compound; symmetry; case; method; remark; calculated band gap [eV]; experiment
C20H8N2S4; P21; at 3 GPa; rVV10; -; 1.53; -
CaZnCdSO6; R3; -; B3PW91; doubtful: the cells may differ in a second way, such as a distortion that only some of them made, so their differences needn't come from the stated change; 4.17; -
YIrIn; C2/m; -; HSE06; -; 0.00; -
Cd6S5Te; R3; -; evGW0@r2SCAN; -; 2.02; -
Cu3Sn2Sb; P4/mmm; -; OFR2; -; 0.00; -
V2IrNi2Si4; P3m1; +2% uniaxial strain along [0001]; rMS-RPBEl; -; 0.00; -
Ba2CuFeO3S; P4/nmm; -3.6% biaxial strain in the (100) plane, other dimensions held; LDA; -; 0.00; -
W3Se2Te4; P-6m2; -; HSE06; -; 0.71; -
RbAuF6; R-3; -; GW (G0W0@r2SCAN); -; 6.68; -
Hf2ZrSn2Se10; P-3m1; +2% biaxial strain in the (0001) plane, other dimensions held; r2SCAN+D3(BJ); -; 0.72; -
In4SiO8; C2/m; on the lattice of Y4SiO8; PBEsol; -; 0.86; -
C6H16B2Cl4N2; P-1; +1.5% biaxial strain in the (001) plane; r2SCAN+D3(BJ); -; 6.46; -
mercuric selenide; P3221; +2.4% uniaxial strain along [1-100]; DD-r2SCANH; -; 2.21; unstrained HgSe (F-43m): band gap = 0.0 eV (zero-gap material)
Sc2Rh4SnGe; P4/nmm; -; HISS; -; 0.00; -
Ba2SrZr2PbO9; P-3m1; -; HSE06; -; 4.67; -
gallium bismuthide; P2/m; -; PBEsol; -; 0.00; -
Ba4Sr3MgGe4; Pm; on the lattice of Ba4Sr3MgSi4; r2SCAN0; -; 1.24; -
ZrMoWO8; Cm; at 3 GPa; HSE06; -; 4.49; -
TiCo2CuAlGa; Amm2; -; r2SCAN; -; 0.00; -
C16H8N2; P-1; at 2 GPa; DD-PBE0; -; 2.72; -
Ir2Rh4Al3Ge3; Pmmm; -; HSE03+SOC; -; 0.00; -
Rb2NbO3F; I4mm; -; HSE06; -; 3.01; -
Zr4S2Se5Te; P3m1; -; HSE12s; -; 0.00; -
Ru2Pt4CoCu; C222; -; r2SCAN; -; 0.00; -
W2IrAg; Pmm2; at 4 GPa; HSE06; -; 0.00; -
In2PAs; P3m1; -; PBEsol; -; 0.00; -
Be4Mg2SeTe5; Cm; -; HSE06; -; 2.94; -
lead metastannate; R-3; at 10 GPa; GW (G0W0@r2SCAN); -; 3.82; PbSnO3 (Fd-3m) at ambient pressure: band gap = 2.8 eV (powder, UV-vis diffuse reflectance)
Lu5Se4P; I4/mmm; -; HSE06; -; 0.00; -
C2H8IN; C2/m; -; r2SCAN+D3(BJ); -; 4.99; -
PbSi5CGe5; P3m1; -; LDA; -; 0.00; -
SrAu4Sb2; R-3m; -; r2SCAN; -; 0.00; -